Computed values

According to DFT-PBEsol, the (010) surface of CaYCuTe3 (P21/m) (6.3 Å film) has a VBM depth below vacuum of 4.11 eV. At the hybrid DFT (HSE06) level, the (001) TaTlF₆ surface (Fm3̄m, no. 225) (9.4 Å film) shows a VBM depth below vacuum of 9.39 eV. According to HISS, a sheet of CrGe2F6 (P-1) (1 layer) has a VBM depth below vacuum of 6.27 eV. At the MS1 level, a substitutional I impurity at the Cl site (I_{Cl}) in a sheet of SbSeCl (1 in 12) (remark: doubtful) shows a VBM depth below vacuum of 5.85 eV. Experiment gives Ge2SSe (alloy, Pnma) an ionisation energy of 5.6 eV (XPS). According to rev-vdW-DF2, a free-standing 2D crystal of Ge₂SSe (Pmc2₁, no. 26) (1 layer) has a VBM depth below vacuum of 4.80 eV. According to DFT-PBEsol, the (112̄0) ZnMgS₂ surface (P3m1, no. 156) (9.7 Å film) has a VBM depth below vacuum of 6.21 eV. At the DFT (r2SCAN) level, the (100) surface of BiF3 (Pnma) (9.8 Å film) shows a VBM depth below vacuum of 7.71 eV. At the HISS level, a free-standing 2D crystal of USb₂O₆ (C2/m, no. 12) (1 layer) shows a VBM depth below vacuum of 7.36 eV. At the DFT-PBEsol level, the (010) GeO₂ surface (Pna2₁, no. 33) (7.2 Å film) shows a VBM depth below vacuum of 7.91 eV. According to HSEsol, a free-standing 2D crystal of AuPS₂ (Pm, no. 6) (2 layers) (remark: doubtful) has a VBM depth below vacuum of 5.17 eV. According to DFT-PBEsol, the (11-20) surface of KCrO2 (P63/mmc) (7.6 Å film) (remark: not the ground state) has a VBM depth below vacuum of 1.55 eV. At the HISS level, the (112̄0) ZnPdF₆ surface (R3̄, no. 148) (5.0 Å film) shows a VBM depth below vacuum of 11.27 eV. According to GAM, the (110) NbRbS₃ surface (Cmc2₁, no. 36) (12.2 Å film) has a VBM depth below vacuum of 4.58 eV. At the DFT-PBEsol level, the (010) K₂HSBr surface (P2₁/m, no. 11) (14.4 Å film) shows a VBM depth below vacuum of 4.87 eV. According to HISS, the (110) surface of LaTl5S4 (C2/m) (8.1 Å film) has a VBM depth below vacuum of 5.57 eV. According to DFT (r2SCAN), the (100) CuSrSF surface (P4/nmm, no. 129) (9.7 Å film) has a VBM depth below vacuum of 3.75 eV.